Computed values

r²SCAN run on TaO(AsO4) (Pnma) finished: ΔE_f = -2.22 eV/atom
r²SCAN run on Al3BC3 (P63/mmc) finished: ΔE_f = -0.21 eV/atom
GGA-PBEsol run on orthorhombic InLu₃Se₆ (Fdd2, no. 43) finished: ΔE_f = -1.44 eV/atom
r²SCAN run on tetragonal calcium diamide (I4₁/amd, no. 141) finished: ΔE_f = -0.68 eV/atom [expt.: formation enthalpy -91.6 kcal/mol, or -0.567 eV/atom (298 K)]
r²SCAN run on tetragonal ZnV₄Ge₃ (I4/mcm, no. 140) finished: ΔE_f = -0.30 eV/atom
r2SCAN+U run on tetragonal CoKO₂ (I4̄2d, no. 122) finished: ΔE_f = -1.39 eV/atom
r²SCAN run on hexagonal CaTlP₃O₉ (P6̄c2, no. 188) finished: ΔE_f = -2.46 eV/atom
r2SCAN+rVV10 run on orthorhombic Sc₂RbCsO₄ (Pmma, no. 51) finished: ΔE_f = -2.95 eV/atom
LDA run on orthorhombic V₃Rh₂AlO₁₂ (Cmcm, no. 63) finished: ΔE_f = -2.26 eV/atom
r2SCAN+rVV10 run on monoclinic niobium oxydiiodide (C2, no. 5) finished: ΔE_f = -1.47 eV/atom
GGA-PBE run on millerite (nickel sulphide) finished: ΔE_f = -0.37 eV/atom [expt.: formation enthalpy -82 kJ/mol, or -0.425 eV/atom (millerite, 298.15 K)]
r2SCAN+rVV10 run on Ba2MgB6O12 (R-3) finished: ΔE_f = -2.91 eV/atom
r²SCAN run on hexagonal CuGdSi (P6̄m2, no. 187) finished: ΔE_f = -0.67 eV/atom
r²SCAN run on tetragonal Bi₂Pt₆P (I4/mmm, no. 139) finished: ΔE_f = -0.26 eV/atom
r²SCAN run on rhombohedral CdNdPO (R3̄m, no. 166) finished: ΔE_f = -1.91 eV/atom
r2SCAN+rVV10 run on BaBeSi (P63/mmc) finished: ΔE_f = -0.24 eV/atom
r²SCAN run on SrCa4O5 (R-3m) finished: ΔE_f = -3.15 eV/atom
r2SCAN+rVV10 run on rhombohedral scandium orthoaluminate (R3c, no. 161) finished: ΔE_f = -3.61 eV/atom
GGA-PBEsol run on orthorhombic SnCdSm (Pnma, no. 62) finished: ΔE_f = -0.58 eV/atom
r2SCAN+rVV10 run on FeB-type PtY finished: ΔE_f = -1.32 eV/atom [expt.: formation enthalpy -1.078 eV/atom (powder, direct synthesis calorimetry at 1473 K)]
r2SCAN+rVV10 run on wurtzite-derived beryllium silicon nitride finished: ΔE_f = -1.46 eV/atom
r²SCAN run on orthorhombic AgSc₂ (Pnma, no. 62) finished: ΔE_f = -0.19 eV/atom
r²SCAN run on tetragonal ScEuSb (I4/mmm, no. 139) finished: ΔE_f = -1.03 eV/atom
r2SCAN+rVV10 run on TlOF (Pbcm) finished: ΔE_f = -1.41 eV/atom